formula  symmetry  system  functional  result  measured
ordered Bi2SbTe2.5Se0.5  #156  +3% biaxial strain in the (0001) plane  PBE+D3(BJ)  lattice constant a 4.478 Å; lattice constant c 22.69 Å; density 7.570 g/cm³; mean distance to the nearest neighbour 3.081 Å; shortest distance from Bi to its first shell of neighbours 3.023 Å; longest distance from Bi to its first shell of neighbours 3.272 Å  -
ZnS  #186  +1.6% biaxial strain in the (0001) plane  DFT-PBEsol  lattice constant a 3.847 Å; lattice constant c 42.86 Å; density 4.124 g/cm³; mean distance to the nearest neighbour 2.324 Å; shortest distance from S to its first shell of neighbours 2.323 Å; longest distance from S to its first shell of neighbours 2.342 Å  unstrained ZnS (α (hexagonal), P63mc): density = 4.09 g/cm³ (theoretical density)
VOBr  -  2D sheet  DFT (r2SCAN)  lattice constant a 3.427 Å; lattice constant b 3.774 Å; mean distance to the nearest neighbour 2.155 Å; height between the outermost atoms 5.500 Å; shortest distance from V to its first shell of neighbours 1.971 Å; longest distance from V to its first shell of neighbours 2.108 Å  -
2H-CuInO2  P63/mmc  +1% uniaxial strain along [0001]  DFT-PBEsol  lattice constant a 3.297 Å; lattice constant c 11.65 Å; density 6.370 g/cm³; mean distance to the nearest neighbour 1.923 Å; shortest distance from O to its first shell of neighbours 1.834 Å; longest distance from O to its first shell of neighbours 1.834 Å  -
wurtzite GaP  P63mc  -  DFT-PBE  lattice constant a 3.880 Å; lattice constant c 6.392 Å; density 4.013 g/cm³; mean distance to the nearest neighbour 2.380 Å  GaP (P63mc): a = 3.839, c = 6.34 Å (nanostructure, powder X-ray diffraction); GaP (zincblende, F-43m): density = 4.13 g/cm³ (300 K)
W2Mo2Ru3Rh  #6  -2.4% uniaxial strain along [100]  DFT (r2SCAN)  lattice constant a 6.374 Å; lattice constant b 2.789 Å; lattice constant c 6.576 Å; density 13.75 g/cm³; mean distance to the nearest neighbour 2.682 Å; shortest distance from Mo to its first shell of neighbours 2.671 Å  -
HfTi2VO8  #65  -  DFT (LDA)  lattice constant a 6.483 Å; lattice constant b 6.504 Å; lattice constant c 5.932 Å; density 6.017 g/cm³; mean distance to the nearest neighbour 1.927 Å; shortest distance from V to its first shell of neighbours 1.884 Å  -
Ba2TiSnO6  #25  -1.2% biaxial strain in the (100) plane  DFT-PBE  lattice constant a 4.144 Å; lattice constant b 8.067 Å; lattice constant c 4.145 Å; density 6.439 g/cm³; mean distance to the nearest neighbour 2.149 Å; shortest distance from Ba to its first shell of neighbours 2.823 Å  -